Relaxed structures from a DFT study of interstitial Ru in Sb2S3 (Pnma)

They can include metastable forms and reference structures, such as a clean host or a free molecule. Learned potentials proposed many of the starting structures, and made any amorphous part.

A periodic cell (RuS72Sb48, charge +6), relaxed in r2SCAN+rVV10:
121
Lattice="0 11.4668 -11.2231 0 -11.4668 -11.2231 -11.522 0 -11.2231" pbc="T T T"
S -11.4 -0.695 -29.814
Sb -11.452 3.134 -29.603
Sb -9.519 -1.382 -28.212
S -11.492 1.383 -27.048
S -7.665 1.359 -26.984
S -11.408 -2.359 -26.366
S -7.684 -2.309 -26.041
Sb -9.585 2.545 -25.836
S -9.586 6.247 -25.545
S -9.675 -5.307 -25.207
S -9.611 0.509 -24.223
S -5.736 0.514 -24.23
Sb -5.731 -3.125 -23.769
Sb -9.637 -3.112 -23.749
S -7.682 3.457 -23.461
S -7.684 7.219 -22.805
Sb -11.469 -10.344 -22.57
S -7.683 -4.227 -22.579
Sb -3.803 1.11 -22.609
Sb -7.666 1.173 -22.54
Sb -9.713 4.573 -21.83
Sb -5.633 4.578 -21.821
Sb -9.576 -6.917 -21.673
S -9.641 10.041 -21.484
S -1.899 -1.42 -21.385
S -9.643 -1.44 -21.337
S -5.723 -1.434 -21.346
S -9.576 -9.216 -20.732
S -9.553 2.371 -20.631
S -5.812 2.379 -20.635
S -2.001 2.371 -20.486
Sb -11.509 8.838 -20.312
Sb -7.675 8.923 -20.309
Sb -3.81 -2.538 -20.101
Sb -7.671 -2.502 -20.031
S -3.827 5.324 -19.963
S -7.684 5.375 -19.981
S -11.428 -6.275 -19.889
S -7.676 -6.283 -19.907
S -3.917 -6.27 -19.889
Sb -7.674 3.22 -18.805
Sb -3.707 3.215 -18.675
S -7.683 10.905 -18.722
S -3.752 -0.528 -18.561
S -7.682 -0.442 -18.572
Sb -7.671 -8.297 -18.383
S -9.386 7.787 -18.106
S -5.984 7.786 -18.1
S -1.845 -3.527 -17.781
S -9.614 -3.403 -17.825
S -5.745 -3.392 -17.826
Ru -7.688 6.136 -17.637
S -1.972 -7.227 -17.166
S -1.863 4.224 -17.177
S -9.338 4.508 -17.242
S -6.038 4.507 -17.241
S -9.556 -7.199 -17.078
S -5.792 -7.199 -17.076
Sb -5.854 10.077 -16.976
Sb -1.819 -1.226 -16.8
Sb -9.649 -1.128 -16.832
Sb -5.7 -1.112 -16.84
Sb -11.453 -4.567 -16.105
Sb -3.878 -4.552 -16.114
Sb -0.098 -4.614 -16.076
Sb -7.666 -4.542 -16.051
Sb -3.735 6.837 -16.095
S -3.859 -10.068 -15.825
S -11.502 1.517 -15.831
S -7.671 1.537 -15.751
S -3.848 1.509 -15.826
Sb -7.686 6.8 -15.211
S -3.813 -2.296 -15.088
S -3.966 9.089 -15.149
S -7.675 -2.276 -15.047
Sb -1.927 -8.88 -14.672
Sb -1.91 2.568 -14.661
Sb -5.766 -8.904 -14.611
Sb -9.598 2.577 -14.477
Sb -5.753 2.567 -14.464
S -1.886 -5.23 -14.352
S -1.957 6.219 -14.359
S -5.763 -5.216 -14.322
S -5.699 6.149 -13.985
S -1.944 -10.932 -13.067
S -9.644 0.519 -13.014
S -5.693 0.51 -13.008
S -1.872 0.532 -13.047
Sb -9.602 -3.144 -12.885
Sb -5.765 -3.149 -12.881
Sb -1.89 -3.184 -12.791
Sb -1.959 8.269 -12.815
S -3.83 -7.998 -12.159
S -0.048 -8.027 -12.169
S -7.673 3.404 -12.25
S -3.776 3.445 -12.17
S 0.001 3.469 -12.165
S -3.813 -4.3 -11.6
S -0.031 7.172 -11.614
S -0.063 -4.313 -11.429
Sb -0.016 1.118 -11.36
S -3.781 7.156 -11.434
Sb -3.879 1.135 -11.332
Sb -7.679 1.213 -11.135
Sb -1.812 -6.865 -10.391
Sb -5.773 4.551 -10.447
Sb -2.011 4.597 -10.396
S -5.705 -1.42 -10.248
S -1.945 -1.428 -10.152
S -5.775 2.252 -9.506
S -1.824 2.368 -9.26
Sb -3.853 -2.635 -9.064
Sb -0.032 -2.546 -8.864
S -0.014 5.343 -8.749
S -3.965 -0.694 -7.359
Sb -0.101 3.255 -7.438
S -0.092 -0.536 -7.327
Sb -3.89 3.139 -7.162
S -1.993 -3.541 -6.562
Sb -2.026 -1.239 -5.581
S -0.027 -2.308 -3.865

A periodic cell (RuS36Sb24, charge +6), relaxed in r2SCAN+rVV10 with forces of up to 0.16 eV/Å left:
61
Lattice="0 0 -11.2231 0 -11.4668 0 -11.522 0 0" pbc="T T T"
Sb -0.023 -10.336 -11.196
Sb -2.026 -7.163 -10.73
Sb -9.485 -6.952 -10.507
Sb -5.929 -6.884 -10.461
S -9.522 -1.451 -10.242
S -1.952 -1.408 -10.187
S -5.756 -1.575 -10.09
S -1.972 -9.318 -9.55
S -9.76 -9.116 -9.402
S -5.632 -9.187 -9.301
Sb -3.772 -2.737 -9.105
Sb -11.466 -2.463 -9.009
Sb -7.702 -2.686 -8.889
S -7.69 -6.343 -8.694
S -0.447 -6.045 -8.642
S -3.778 -6.339 -8.541
Sb -4.043 -8.603 -7.424
Ru -2.12 -5.319 -7.4
S -11.519 -0.531 -7.365
S -7.772 -0.696 -7.348
S -3.844 -0.712 -7.347
Sb -7.723 -8.498 -7.234
Sb -11.441 -8.236 -7.131
S -5.829 -3.577 -6.558
S -9.735 -3.636 -6.423
S -1.399 -3.495 -6.419
S -5.777 -7.433 -5.994
S -9.499 -7.213 -5.986
S -1.383 -6.628 -5.764
Sb -5.875 -1.291 -5.56
Sb -9.664 -1.249 -5.625
Sb -2.112 -0.984 -5.619
Sb -7.754 -4.591 -4.943
S -7.765 -10.137 -4.663
Sb -3.958 -4.609 -4.737
S -3.802 -10.104 -4.568
S -0.035 -9.91 -4.616
Sb -0.042 -4.484 -4.366
S -3.808 -2.299 -3.941
S -7.678 -2.393 -3.829
Sb -5.806 -8.996 -3.534
Sb -9.595 -8.867 -3.494
S -11.501 -2.216 -3.474
Sb -1.964 -8.937 -3.187
S -5.666 -5.304 -3.078
S -9.679 -5.327 -2.998
S -2 -5.203 -2.911
S -5.877 -10.958 -1.796
S -1.908 -10.989 -1.779
S -9.601 -10.868 -1.8
Sb -5.766 -3.283 -1.51
Sb -9.631 -3.17 -1.539
Sb -1.919 -3.083 -1.474
S -3.899 -8.109 -1.04
S -0.08 -8.039 -1.016
S -7.671 -7.937 -0.837
S -7.603 -4.462 -0.312
Sb -7.759 -10.438 -0.164
S -0.022 -4.212 -0.249
Sb -3.839 -10.428 -0.051
S -3.822 -4.33 -0.145

A periodic cell (RuS72Sb48, charge +6), relaxed in r2SCAN+rVV10:
121
Lattice="0 11.4668 -11.2231 0 -11.4668 -11.2231 -11.522 0 -11.2231" pbc="T T T"
S -11.508 -0.449 -29.868
Sb -11.326 3.239 -29.608
Sb -9.613 -1.114 -28.143
S -7.635 1.433 -27.142
S -11.437 1.614 -27.112
S -7.669 -2.283 -26.396
Sb -9.549 2.613 -25.883
S -9.63 -5.18 -25.616
S -9.696 6.174 -25.419
S -5.762 0.492 -24.292
S -9.493 0.59 -24.323
Sb -9.624 -3.168 -24.106
Sb -5.818 -3.179 -23.925
S -11.513 3.448 -23.569
S -7.56 3.526 -23.384
S -7.745 -4.313 -22.774
S -11.509 -4.217 -22.794
S -7.595 7.083 -22.767
Sb -7.724 1.128 -22.623
Sb -3.771 1.066 -22.525
Sb -11.511 -10.323 -22.429
Sb -9.319 -6.908 -21.739
Sb -9.751 4.604 -21.663
Sb -6.062 4.621 -21.683
S -9.575 -1.335 -21.472
S -5.881 -1.456 -21.358
S -9.542 9.973 -21.409
S -2.004 -1.42 -21.334
S -9.659 2.299 -20.793
S -1.985 2.234 -20.746
S -9.665 -9.08 -20.606
S -5.705 2.387 -20.469
Sb -11.473 -2.423 -20.306
Sb -7.762 -2.544 -20.129
Sb -3.909 -2.534 -20.076
Sb -7.633 8.88 -20.107
S -7.506 -6.288 -19.978
S -3.765 -6.284 -19.957
S -7.837 5.202 -19.918
S -3.758 5.27 -19.705
S -3.962 -0.495 -18.569
Sb -4.123 3.002 -18.61
S -7.647 10.924 -18.646
Sb -7.528 -8.387 -18.451
S -7.819 -0.592 -18.531
Sb -7.861 3.093 -18.42
S -1.933 -3.353 -17.901
S -9.599 8.053 -17.897
S -5.874 -3.465 -17.787
S -5.708 7.977 -17.84
S -9.755 -3.597 -17.582
S -9.381 -7.149 -17.294
S -5.668 -7.219 -17.173
S -5.896 4.157 -17.224
S -9.714 4.289 -17.153
S -1.927 -7.182 -17.138
S -1.317 4.867 -17.055
Sb -1.958 -1.111 -16.88
Sb -9.659 -1.223 -16.8
Sb -5.813 -1.196 -16.761
Sb -5.808 10.241 -16.843
Sb -7.763 6.939 -16.194
Sb -3.865 -4.566 -16.06
Sb -7.704 -4.539 -16.099
Sb -0.045 -4.517 -16.106
Sb -3.993 6.897 -15.903
S -3.751 -10.1 -15.839
S -7.779 1.424 -15.844
S -3.899 1.51 -15.767
Sb -0.07 7.001 -15.562
S -3.846 -2.264 -15.135
S -0.016 -2.247 -15.129
S -3.815 9.204 -15.111
S -7.701 -2.338 -14.992
Sb -5.732 -8.992 -14.644
Sb -1.921 -8.891 -14.569
Sb -9.644 2.561 -14.614
Sb -5.823 2.594 -14.649
Sb -1.975 2.599 -14.385
S -5.667 -5.247 -14.31
S -1.921 -5.192 -14.329
S -5.799 6.252 -14.299
S -2.004 6.284 -14.085
S -1.867 0.512 -13.116
S -1.908 -10.948 -12.979
S -9.638 0.576 -12.983
S -5.908 0.578 -13.036
Sb -1.884 -3.137 -12.862
Sb -5.75 -3.225 -12.833
Sb -9.631 -3.141 -12.667
Sb -1.991 8.408 -12.62
S -3.813 3.405 -12.394
S -3.892 -8.078 -12.249
S -0.051 -8.024 -12.218
S -7.756 3.513 -12.184
S -3.757 -4.244 -11.478
S -3.938 7.204 -11.425
S -0.06 7.266 -11.429
Sb -7.69 1.157 -11.294
Sb -3.877 1.165 -11.311
Sb -0.036 1.211 -11.275
Sb -1.996 -7.143 -10.804
Sb -1.918 4.56 -10.577
Sb -5.619 4.606 -10.444
S -1.859 -1.328 -10.291
S -5.646 -1.466 -10.138
S -5.651 2.27 -9.595
S -1.919 2.258 -9.642
Sb -3.693 -2.625 -9.161
Sb -0.021 8.947 -8.86
S -0.333 -6.055 -8.683
S -0.086 5.194 -8.738
Ru -1.99 -5.286 -7.492
S -3.73 -0.639 -7.399
S -0.003 -0.529 -7.353
Sb -3.787 3.149 -7.206
Sb -0.055 3.156 -7.197
S -1.465 -3.501 -6.36
Sb -2.045 -0.925 -5.629
S -0.047 1.418 -4.568
S -0.008 -2.207 -3.469

A periodic cell (RuS36Sb24, charge +6), relaxed in r2SCAN+rVV10 with forces of up to 0.10 eV/Å left:
61
Lattice="0 0 -11.2231 0 -11.4668 0 -11.522 0 0" pbc="T T T"
Sb -4.001 -10.179 -11.206
Sb -9.683 -7.405 -10.928
S -8.615 -3.611 -10.841
Sb -2.106 -6.912 -10.48
Sb -5.841 -6.76 -10.475
S -9.424 -1.749 -10.233
S -1.716 -1.624 -10.156
Ru -10.101 -5.123 -10.011
S -5.661 -1.487 -10.042
S -9.677 -9.272 -9.473
S -2 -9.162 -9.488
S -5.947 -9.023 -9.529
Sb -3.741 -2.684 -9.041
S -3.957 -6.18 -8.78
S -0.184 -6.1 -8.671
S -7.981 -5.95 -8.705
Sb -11.382 -2.727 -8.731
Sb -7.316 -2.61 -8.463
S -11.372 -0.547 -7.491
S -3.686 -0.534 -7.453
Sb -3.962 -8.27 -7.276
Sb -0.079 -8.277 -7.27
Sb -7.846 -8.066 -7.319
S -7.575 -0.426 -7.299
S -1.778 -3.458 -6.615
S -9.499 -3.41 -6.587
S -5.66 -3.35 -6.574
S -2.011 -7.201 -5.999
S -5.839 -7.097 -5.984
S -9.762 -7.174 -5.886
Sb -1.772 -1.09 -5.879
Sb -5.551 -1.023 -5.682
Sb -9.458 -1.145 -5.579
Sb -11.515 -4.684 -4.934
Sb -7.583 -4.618 -4.896
S -0.144 -10.098 -4.693
S -7.748 -10.026 -4.701
S -3.953 -9.999 -4.68
Sb -3.698 -4.708 -4.66
S -11.398 -2.396 -3.826
S -7.732 -2.351 -3.748
S -3.846 -2.341 -3.699
Sb -5.858 -8.839 -3.552
Sb -9.709 -9.005 -3.497
Sb -2.008 -8.914 -3.486
S -9.461 -5.374 -3.171
S -1.841 -5.212 -3.081
S -5.731 -5.213 -3.029
Sb -9.721 -3.204 -2.131
S -9.69 -11.056 -1.87
Sb -5.478 -3.006 -1.882
S -2.08 -10.885 -1.795
S -5.811 -10.83 -1.846
Sb -1.802 -3.071 -1.347
S -0.083 -8.077 -1.097
S -7.811 -8.039 -1.123
S -3.948 -7.862 -0.957
S -0.006 -4.684 -0.541
S -3.763 -4.192 -0.359
Sb -7.739 -10.428 -0.184
Sb -0.165 -10.432 -0.153

A periodic cell (RuS72Sb48, charge +6), relaxed in r2SCAN+rVV10:
121
Lattice="0 11.4668 -11.2231 0 -11.4668 -11.2231 -11.522 0 -11.2231" pbc="T T T"
S -11.378 -0.565 -29.841
Sb -11.517 3.255 -29.587
Sb -9.516 -1.186 -28.128
S -7.704 1.448 -27.066
S -11.448 -2.421 -26.199
S -7.749 -2.459 -26.098
Sb -9.59 2.49 -25.743
S -9.464 -5.446 -25.515
Sb -9.739 -3.253 -24.576
Sb -5.422 -3.178 -24.243
S -9.655 0.457 -24.23
S -5.745 0.481 -24.248
S -11.465 -8.015 -23.511
S -7.688 3.364 -23.469
S -11.514 3.419 -23.441
S -11.354 7.177 -22.734
S -7.649 7.171 -22.717
Sb -7.661 1.109 -22.462
Sb -3.83 1.151 -22.5
Sb -9.555 -7.231 -22.047
S -8.798 -3.399 -21.938
Sb -9.555 4.519 -21.66
Sb -5.799 4.487 -21.74
S -9.695 -1.573 -21.455
S -1.704 -1.384 -21.445
S -9.489 10.039 -21.397
S -5.554 -1.551 -21.274
Ru -10.247 -4.955 -21.183
S -5.757 2.222 -20.754
S -9.651 -9.173 -20.69
S -1.901 2.242 -20.744
S -9.558 2.259 -20.662
Sb -3.584 -2.598 -20.256
Sb -7.62 8.848 -20.167
Sb -11.392 8.878 -20.223
S -3.782 -6.141 -19.958
S -8.011 -5.95 -20.019
S -3.892 5.146 -19.952
Sb -11.462 -2.668 -19.877
S -11.454 5.225 -19.922
S -7.644 5.201 -19.937
Sb -7.252 -2.6 -19.642
S -11.468 -0.495 -18.662
S -3.595 -0.551 -18.609
S -7.566 -0.41 -18.599
S -7.639 10.925 -18.626
Sb -7.793 -7.985 -18.501
Sb -7.662 3.158 -18.468
Sb -3.819 3.135 -18.396
Sb -11.516 3.181 -18.447
S -5.606 -3.365 -17.901
S -9.476 -3.324 -17.883
S -1.793 -3.514 -17.729
S -9.546 7.936 -17.743
S -5.726 8.03 -17.709
S -1.9 -7.16 -17.165
S -5.822 -7.039 -17.221
S -9.56 4.23 -17.154
S -9.699 -7.073 -17.059
S -5.708 4.256 -17.133
S -1.954 4.287 -17.116
Sb -5.686 10.393 -16.999
Sb -1.808 -1.15 -16.948
Sb -9.334 -1.096 -16.797
Sb -5.494 -1.123 -16.749
Sb -0.141 -4.668 -16.138
Sb -11.412 -4.541 -16.064
Sb -7.71 6.819 -16.123
Sb -7.61 -4.56 -15.986
Sb -3.791 6.821 -15.959
S -3.857 -9.991 -15.854
Sb -3.794 -4.632 -15.865
S -7.634 1.408 -15.84
S -3.827 1.412 -15.775
S -0.033 1.445 -15.8
S -11.425 -2.214 -15.171
S -7.563 -2.206 -15.151
S -3.81 -2.26 -15.1
S -3.858 9.104 -14.831
Sb -1.948 -8.887 -14.658
Sb -9.602 2.505 -14.654
Sb -5.734 2.58 -14.665
Sb -5.801 -8.962 -14.544
Sb -1.884 2.549 -14.516
S -9.521 -5.141 -14.316
S -5.623 6.145 -14.267
S -1.746 6.27 -14.316
S -5.775 -5.177 -14.236
S -1.98 -5.191 -14.24
S -1.887 -10.903 -13.056
S -9.542 0.503 -13.039
S -5.767 0.618 -12.973
S -2.005 0.563 -12.916
Sb -1.682 8.342 -12.831
Sb -9.498 -3.122 -12.724
Sb -5.746 -3.116 -12.67
Sb -2.012 -3.094 -12.458
S -3.83 -8.035 -12.258
S -7.705 3.524 -12.271
S -3.874 3.56 -12.148
S -0.1 -4.622 -11.744
S -3.58 7.281 -11.565
S -3.914 -4.341 -11.449
Sb -0.041 -10.341 -11.313
Sb -7.675 1.133 -11.339
Sb -0.023 1.148 -11.264
Sb -3.873 1.288 -11.137
Sb -1.798 4.593 -10.471
Sb -5.565 4.71 -10.483
Sb -2.057 -6.944 -10.431
S -5.757 -1.463 -10.166
S -1.884 -1.681 -10.077
S -1.916 2.342 -9.452
S -5.825 2.507 -9.439
Sb -3.876 -2.63 -8.793
S -0.273 -6.085 -8.622
S -3.855 -0.5 -7.431
Sb -3.91 3.276 -7.231
S -1.84 -3.38 -6.684
Sb -1.657 -1.114 -5.672
S -0.018 1.403 -4.634

A periodic cell (RuS36Sb24, charge +5, atomic moments summing to 2.3 μB), relaxed in r2SCAN+rVV10:
61
Lattice="0 0 -11.2231 0 -11.4668 0 -11.522 0 0" pbc="T T T"
Sb -7.655 -10.235 -10.896
Sb -5.729 -6.934 -10.351
Sb -9.563 -6.939 -10.341
S -1.931 -1.766 -10.307
Sb -1.883 -6.805 -10.231
S -9.607 -1.573 -10.187
S -5.77 -1.572 -10.197
S -9.609 -9.238 -9.371
S -5.688 -9.237 -9.393
Ru -1.915 -11.212 -9.258
Sb -11.427 -2.81 -8.968
Sb -3.942 -2.819 -8.994
Sb -7.682 -2.671 -8.89
S -1.886 -8.98 -8.798
S -7.644 -6.3 -8.598
S -11.415 -6.199 -8.537
S -3.89 -6.207 -8.543
S -3.566 -0.439 -7.833
S -0.269 -0.442 -7.82
S -7.678 -0.521 -7.486
Sb -7.644 -8.281 -7.056
Sb -11.424 -8.226 -6.963
Sb -3.848 -8.223 -6.956
S -9.694 -3.338 -6.789
S -5.663 -3.35 -6.777
S -1.913 -3.528 -6.742
S -1.874 -7.163 -5.756
S -9.453 -7.177 -5.686
S -5.806 -7.184 -5.693
Sb -1.915 -1.309 -5.714
Sb -9.491 -1.143 -5.692
Sb -5.865 -1.148 -5.707
Sb -11.507 -4.553 -4.95
Sb -3.837 -4.543 -4.949
Sb -7.675 -4.612 -4.842
S -11.517 -10.018 -4.547
S -3.833 -10.019 -4.538
S -7.661 -10.13 -4.279
S -7.67 -2.096 -4.111
S -3.778 -2.221 -4.006
S -0.047 -2.215 -4.027
Sb -1.906 -8.888 -3.341
Sb -9.612 -8.94 -3.181
Sb -5.723 -8.924 -3.191
S -1.905 -5.214 -3.21
S -5.804 -5.06 -3.177
S -9.551 -5.046 -3.172
S -1.897 -10.985 -1.811
Sb -1.903 -3.214 -1.761
S -9.73 -10.994 -1.607
S -5.58 -10.975 -1.59
Sb -9.563 -3.124 -1.406
Sb -5.777 -3.135 -1.429
S -7.66 -8.084 -0.869
S -3.677 -8.001 -0.779
S -0.098 -8.011 -0.776
S -11.494 -4.337 -0.379
S -3.82 -4.322 -0.381
S -7.659 -4.37 -0.297
Sb -3.758 -10.313 -0.088
Sb -0.037 -10.332 -0.098

A periodic cell (RuS72Sb48, charge +5, atomic moments summing to 2.3 μB), relaxed in r2SCAN+rVV10:
121
Lattice="0 11.4668 -11.2231 0 -11.4668 -11.2231 -11.522 0 -11.2231" pbc="T T T"
Sb -9.713 -1.135 -28.162
Sb -11.517 -4.585 -27.307
S -7.748 1.38 -26.884
S -7.557 -2.193 -26.437
Sb -9.659 2.546 -25.768
S -9.7 6.32 -25.584
S -9.447 -5.142 -25.542
S -9.741 0.491 -24.129
S -5.76 0.495 -24.143
Sb -9.517 -3.152 -23.924
Sb -5.705 -3.192 -23.922
S -11.516 -8.024 -23.411
S -7.737 3.406 -23.4
S -11.412 -4.268 -22.789
S -7.579 -4.333 -22.725
S -7.818 7.138 -22.729
Sb -11.505 1.188 -22.535
Sb -3.821 1.155 -22.447
Sb -7.637 1.193 -22.323
Sb -9.586 -6.909 -21.689
Sb -5.781 4.55 -21.689
Sb -9.616 4.523 -21.598
S -9.485 -1.532 -21.364
S -5.678 -1.489 -21.408
S -1.935 -1.474 -21.424
S -9.713 9.98 -21.412
S -9.565 -9.186 -20.685
S -9.676 2.218 -20.677
S -5.793 2.273 -20.687
S -1.926 2.328 -20.66
Sb -11.351 -2.732 -20.157
Sb -7.569 -2.623 -20.107
Sb -3.808 -2.596 -20.137
Sb -7.815 8.837 -20.114
S -11.485 -6.252 -19.934
S -7.681 -6.282 -19.882
S -7.69 5.175 -19.884
S -3.887 5.22 -19.931
S -3.907 -6.211 -19.782
S -11.46 5.255 -19.777
S -7.842 10.94 -18.651
S -3.776 -0.562 -18.608
S -0.094 -0.564 -18.61
S -7.539 -0.533 -18.631
Sb -3.834 3.188 -18.422
Sb 0 3.186 -18.427
Sb -7.687 -8.278 -18.348
Sb -7.671 3.201 -18.325
Sb -11.472 3.23 -18.209
S -9.672 -3.322 -18.053
S -5.713 8.138 -18.062
S -5.714 -3.457 -17.785
S -9.668 8.011 -17.797
S -1.934 -3.515 -17.723
S -1.919 4.271 -17.151
S -9.618 -7.223 -17.075
S -5.749 4.257 -17.071
S -1.925 -7.159 -17.01
S -5.872 -7.135 -16.998
S -9.486 4.338 -16.987
Sb -9.411 -1.175 -16.853
Sb -5.665 -1.136 -16.928
Sb -5.97 10.295 -16.874
Sb -1.927 -1.22 -16.761
Sb -3.857 -4.585 -16.074
Sb -7.692 6.884 -16.056
Sb -3.821 6.898 -16.116
Sb -7.687 -4.577 -16.032
S -3.825 1.422 -15.825
S -0.023 1.417 -15.822
S -3.856 -10.02 -15.74
S -7.62 1.385 -15.65
S -3.795 9.26 -15.278
S -7.82 -2.195 -15.192
S -3.833 -2.352 -14.988
S -0.017 -2.347 -15.005
Sb -1.929 2.549 -14.606
Sb -1.925 -8.929 -14.493
Sb -5.712 2.549 -14.53
Sb -5.783 -8.952 -14.416
Sb -9.592 2.514 -14.402
S -5.691 6.322 -14.365
S -1.931 6.31 -14.409
S -1.918 -5.306 -14.301
S -5.934 -5.151 -14.306
S -1.917 0.502 -13.065
S -1.918 -10.964 -12.967
Sb -1.934 -3.217 -13.025
S -9.607 0.492 -12.914
S -5.613 0.491 -12.901
Sb -9.696 -3.188 -12.704
Sb -5.87 -3.143 -12.695
Sb -1.942 8.3 -12.736
S -3.851 -8.028 -12.189
S -7.633 3.404 -12.189
S -3.702 3.484 -12.054
S -0.142 3.482 -12.044
S -3.96 -4.272 -11.581
S -3.788 7.098 -11.528
S -0.089 7.098 -11.528
Sb -3.798 1.177 -11.37
Sb -0.012 -10.317 -11.238
Sb -7.696 1.21 -11.08
Sb -1.924 -6.908 -10.472
Sb -5.741 4.529 -10.36
S -1.926 -1.775 -10.288
S -5.895 -1.554 -10.151
Sb -1.908 4.679 -10.243
S -5.693 2.233 -9.442
Ru -1.94 0.244 -9.297
Sb -4.026 -2.751 -8.924
S -1.914 2.492 -8.865
Sb -0.057 8.868 -8.918
S -3.591 -0.387 -7.869
S -0.285 -0.384 -7.859
Sb -3.892 3.237 -6.992
S -1.934 -3.496 -6.806
Sb -1.936 -1.324 -5.69
Sb -0.036 -4.564 -4.9
S 0.001 1.45 -4.521
S -0.076 -2.203 -4.056

A periodic cell (RuS36Sb24, charge +5, atomic moments summing to 2.4 μB), relaxed in r2SCAN+rVV10 with forces of up to 0.15 eV/Å left:
61
Lattice="0 0 -11.2231 0 -11.4668 0 -11.522 0 0" pbc="T T T"
Sb -3.856 -10.416 -11.207
Sb -0.124 -10.411 -11.175
Sb -7.683 -9.72 -10.82
Sb -1.889 -7.055 -10.544
Sb -5.642 -6.77 -10.378
Sb -9.629 -6.727 -10.299
S -1.97 -1.579 -10.21
S -9.351 -1.222 -10.054
S -5.987 -1.141 -9.965
S -1.88 -9.321 -9.49
S -9.572 -9.085 -9.384
S -5.774 -9.123 -9.404
Sb -3.882 -2.621 -8.938
Sb -0.162 -2.646 -8.781
S -3.765 -6.364 -8.681
S -0.025 -6.336 -8.642
S -7.661 -6.17 -8.608
Sb -7.681 -2.614 -8.589
S -11.488 -0.508 -7.521
S -3.905 -0.504 -7.525
S -7.73 -0.487 -7.313
Sb -3.82 -8.352 -7.034
Sb -11.496 -8.345 -7.033
Sb -7.658 -8.232 -7.037
S -1.92 -3.398 -7.029
S -5.81 -3.414 -6.756
S -9.592 -3.441 -6.718
Sb -1.992 -1.125 -5.878
S -1.894 -7.286 -5.823
S -5.691 -7.23 -5.78
S -9.606 -7.275 -5.724
Sb -9.642 -1.168 -5.662
Sb -5.753 -1.146 -5.677
Sb -7.7 -4.57 -5.002
Sb -3.835 -4.742 -4.794
Sb -0.052 -4.74 -4.826
S -7.661 -10.155 -4.615
S -0.016 -10.203 -4.466
S -3.836 -10.144 -4.491
S -3.739 -2.363 -4.136
S -0.135 -2.4 -4.057
S -7.68 -2.314 -3.988
Sb -9.558 -9.222 -3.23
Sb -5.803 -9.141 -3.231
Sb -1.914 -9.013 -3.227
S -9.601 -5.23 -3.196
S -5.765 -5.218 -3.16
S -1.952 -5.286 -3.096
Sb -9.844 -3.021 -2.054
Sb -5.519 -3.06 -1.92
S -9.501 -11.412 -1.74
S -5.806 -11.232 -1.713
S -1.948 -11.057 -1.682
Sb -1.938 -3.198 -1.483
S -11.456 -8.17 -0.975
S -3.884 -8.118 -0.952
S -7.671 -7.858 -1.046
S -7.677 -3.203 -0.609
S -11.45 -4.226 -0.452
S -3.889 -4.325 -0.346
Ru -7.716 -0.741 -0.324

A periodic cell (RuS36Sb24, charge +5, atomic moments summing to 2.3 μB), relaxed in r2SCAN+rVV10 with forces of up to 0.12 eV/Å left:
61
Lattice="0 0 -11.2231 0 -11.4668 0 -11.522 0 0" pbc="T T T"
Sb -7.918 -10.325 -11.175
Sb -5.87 -7.035 -10.481
Sb -9.721 -6.905 -10.489
Sb -2.054 -7.005 -10.421
S -5.697 -1.559 -10.282
S -1.985 -1.456 -10.313
S -9.571 -1.443 -10.2
Sb -3.993 -10.926 -10.097
S -2.072 -9.282 -9.351
S -9.703 -9.184 -9.435
S -5.84 -9.281 -9.328
Sb -3.802 -2.691 -8.903
Sb -11.515 -2.473 -8.868
S -0.216 -6.3 -8.76
Sb -7.691 -2.548 -8.826
S -7.658 -6.301 -8.74
S -3.921 -6.309 -8.642
S -3.839 -0.401 -7.734
S -7.616 -0.434 -7.471
S -11.516 -0.404 -7.45
Sb -7.849 -8.312 -7.21
Sb -3.847 -8.311 -7.227
Sb -0.031 -8.316 -7.113
S -9.577 -3.29 -6.796
S -5.668 -3.34 -6.747
S -1.921 -3.294 -6.718
S -9.678 -7.058 -6.013
S -5.834 -7.197 -5.917
S -1.975 -7.26 -5.847
Sb -9.55 -1.029 -5.775
Sb -5.806 -1.146 -5.659
Sb -1.758 -1.125 -5.576
Sb -11.446 -4.467 -4.892
Sb -7.641 -4.461 -4.926
Sb -3.755 -4.473 -4.894
S -11.463 -9.92 -4.61
S -7.744 -9.937 -4.524
S -4.026 -10.033 -3.964
S -11.492 -2.121 -4.007
S -7.603 -2.132 -4.042
S -3.798 -2.239 -3.864
Sb -5.957 -8.397 -3.644
Sb -1.805 -8.72 -3.352
Sb -9.624 -8.846 -3.256
S -5.761 -5.154 -3.23
S -1.809 -5.162 -3.203
S -9.544 -5.023 -3.221
S -1.822 -10.909 -1.931
S -6.161 -11.129 -1.75
S -9.718 -10.91 -1.743
Ru -4.065 -10.421 -1.608
Sb -5.691 -3.205 -1.595
Sb -1.863 -3.188 -1.587
Sb -9.525 -3.107 -1.423
S -3.967 -8.266 -1.157
S -7.75 -8.04 -0.912
S -0.102 -8.018 -0.928
S -3.76 -4.377 -0.401
S -11.429 -4.301 -0.332
S -7.617 -4.326 -0.328
Sb -0.089 -10.334 -0.018
